{"compound": "monoclinic FeHoNdSi₂", "space_group": "#12", "method": "GGA-PBE", "volume per atom [Å³ per atom]": 19.6}
{"compound": "trigonal ordered Mg₀.₂₅Cd₀.₇₅S₀.₅Se₀.₅", "space_group": "#156", "method": "GGA-PBEsol", "formation energy per atom [eV per atom]": -0.76}
{"compound": "CaCu5-type lanthanum pentanickel", "system": "+0.5% isotropic strain within the (0001) plane", "method": "CHGNet 0.3.0 (machine-learned potential)", "ΔE vs. the undeformed cell [meV atom⁻¹]": 0.463, "average in-plane stress (σ_xx + σ_yy)/2 (tensile > 0) [GPa]": 1.062}
{"compound": "cubic NiW₂", "space_group": "#225", "method": "r²SCAN", "density of states within about 0.2 eV of the Fermi energy [states/eV per atom]": 1.200, "Fermi velocity averaged over the Fermi surface [10⁵ m/s]": 3.992}
{"compound": "trigonal ordered Cd₀.₅Hg₀.₅S₀.₅Te₀.₅", "space_group": "#156", "system": "under uniaxial strain of +1.2% in the [0001] direction", "method": "GGA-PBEsol", "volume per atom [Å³ per atom]": 29.6}
{"compound": "monoclinic Ru₃TiO₈", "space_group": "#10", "system": "-1% isotropic strain within the (001) plane", "method": "SevenNet-l3i5 (machine-learned potential)", "ΔE vs. the undeformed cell [meV atom⁻¹]": 1.438, "average in-plane stress (σ_xx + σ_yy)/2 (tensile > 0) [GPa]": -2.073}
{"compound": "trigonal ordered Mg₀.₂₅Cd₀.₂₅Zn₀.₅O", "space_group": "#156", "method": "MACE-MPA-0 (machine-learned potential)", "elastic constant C44 [GPa]": 21.98, "Poisson's ratio from the Hill-averaged bulk and shear moduli": 0.374, "polycrystalline longitudinal sound velocity [km s⁻¹]": 5.392, "transverse sound velocity v_t of the polycrystalline aggregate [km s⁻¹]": 2.419, "elastic Debye temperature θ_D [K]": 342.1}
{"compound": "GaInAs2", "space_group": "P3m1", "method": "PET-OMAD-S (machine-learned potential)", "volume per atom [Å³ per atom]": 25.5}
{"compound": "orthorhombic ordered Ta₀.₅Nb₀.₅WS₄", "space_group": "#65", "method": "DFT-LDA", "longest center-to-vertex distance in the W coordination polyhedron [Å]": 2.437}
{"compound": "tetragonal NiCo₂Fe₃", "space_group": "#123", "system": "under uniaxial strain of +3% in the [001] direction", "method": "GGA-PBE", "remark": "doubtful: the average over energy may be far from the value at the Fermi level itself, and can even change the other way", "density of states within about 0.2 eV of the Fermi energy [states/eV per atom]": 1.038, "spin polarization around the Fermi energy [%]": -72.76}
{"compound": "trigonal Al₆P₅N", "space_group": "#157", "method": "GGA-PBE", "m_h* (harmonic average over directions) [m_e]": 0.435, "G_H [GPa]": 50.30, "modulus of elasticity (Hill average) [GPa]": 127.2, "elastic constant C11 [GPa]": 163.5, "elastic constant C12 [GPa]": 61.02}
{"compound": "hexagonal CrMoC₂", "space_group": "#194", "method": "PET-OMat-S (machine-learned potential)", "G_H [GPa]": 238.3, "modulus of elasticity (Hill average) [GPa]": 582.3, "elastic constant C11 [GPa]": 583.7, "elastic constant C12 [GPa]": 169.4, "elastic constant C13 [GPa]": 225.9, "elastic constant C33 [GPa]": 769.6}
{"compound": "orthorhombic Cu₂CoTi", "space_group": "#47", "system": "under uniaxial strain of +0.75% in the [100] direction", "method": "MACE-MPA-0 (machine-learned potential)", "ΔE vs. the undeformed cell [meV atom⁻¹]": 0.209, "uniaxial stress (tension positive) [GPa]": 0.697}
{"compound": "Zn4Se3O", "space_group": "Cm", "method": "WC", "remark": "doubtful: it includes the strain energy of another functional's geometry", "formation energy per atom [eV per atom]": -0.74}
{"compound": "PbZrO3", "space_group": "P4mm", "method": "rev-vdW-DF2", "remark": "without LO-TO splitting", "top zone-centre optical mode [1/cm]": 548}
{"compound": "rhombohedral YLiF₂I₂", "space_group": "#160", "method": "SevenNet-l3i5+D3(BJ) (machine-learned potential)", "minimum optical phonon frequency ω_min at the Γ point (imaginary modes negative) [1/cm]": -35.16}
{"compound": "TaInS2", "space_group": "P-6m2", "system": "+1.5% uniaxial strain along [1-100], other dimensions held", "method": "r2SCAN+SOC", "density of states within about 0.2 eV of the Fermi energy [states/eV per atom]": 0.308, "Fermi velocity averaged over the Fermi surface [10⁵ m/s]": 5.350}
{"compound": "WSeTe", "space_group": "P63mc", "method": "PBE+D3(BJ)", "a-axis length [Å]": 3.388, "c lattice constant [Å]": 13.23, "density [g/cm³]": 9.858, "average nearest-neighbor distance ⟨d_NN⟩ [Å]": 2.604}
{"compound": "monoclinic In₄P₂BiSb", "space_group": "#8", "method": "GGA-PBE", "volume per atom [Å³ per atom]": 32.1}
{"compound": "ordered chalcopyrite zinc tin phosphide", "method": "MACE-MPA-0 (machine-learned potential)", "formation energy per atom [eV per atom]": -0.21, "experiment": "formation enthalpy -86.6 kJ/mol"}
{"compound": "α-PbO2-type tin dioxide", "system": "-1% isotropic strain within the (010) plane", "method": "HSE06@PBE", "calculated energy gap [eV]": 3.13, "experiment": "SnO2 (Pbcn): band gap 3.74 eV (film, optical transmission)"}
{"compound": "monoclinic MoGeSi", "space_group": "#8", "method": "MACE-MPA-0 (machine-learned potential)", "G_H [GPa]": 149.8, "modulus of elasticity (Hill average) [GPa]": 355.5}
{"compound": "hexagonal BiAuS₂", "space_group": "#187", "method": "GGA-PBE", "CBM effective mass [m_e]": 0.42}
{"compound": "hexagonal VNb₄Se₈", "space_group": "#194", "system": "P = 4 GPa", "method": "r²SCAN", "volume per atom [Å³ per atom]": 19.8}
{"compound": "BaAlSi", "space_group": "P-6m2", "system": "-1.5% biaxial strain in the (0001) plane, other dimensions held", "method": "GGA-PBEsol", "density of states within about 0.2 eV of the Fermi energy [states/eV per atom]": 0.583, "Fermi velocity averaged over the Fermi surface [10⁵ m/s]": 4.174, "ΔE vs. the undeformed cell [meV atom⁻¹]": 6.431, "average in-plane stress (σ_xx + σ_yy)/2 (tensile > 0) [GPa]": -2.546}
{"compound": "NbP", "space_group": "P-6m2", "method": "AM05", "remark": "doubtful", "ab-plane unscreened plasma frequency [eV]": 2.020}
{"compound": "rhombohedral WTa₂HfC₄", "space_group": "#160", "method": "DFT-LDA", "volume per atom [Å³ per atom]": 10.8}
{"compound": "KNiFeF6", "space_group": "C2/c", "method": "PBE+U", "volume per atom [Å³ per atom]": 15.6}
{"compound": "GeBi2Sb2Te7", "space_group": "P3m1", "system": "+3% biaxial strain in the (0001) plane, other dimensions held", "method": "DFT-LDA", "remark": "doubtful: the gap is so narrow that the bands may be crossed or inverted", "calculated energy gap [eV]": 0.11}
{"compound": "trigonal W₂NiNaO₈", "space_group": "#164", "method": "PBE+U", "volume per atom [Å³ per atom]": 15.7}
{"compound": "trigonal HfZnCu₂O₄", "space_group": "#164", "method": "vdW-DF", "calculated energy gap [eV]": 0.00}
{"compound": "orthorhombic ordered GaP₀.₅As₀.₅", "space_group": "#35", "method": "HSE06@PBE", "calculated energy gap [eV]": 1.94, "experiment": "GaP0.5As0.5 (alloy, F-43m): band gap 2.05 eV"}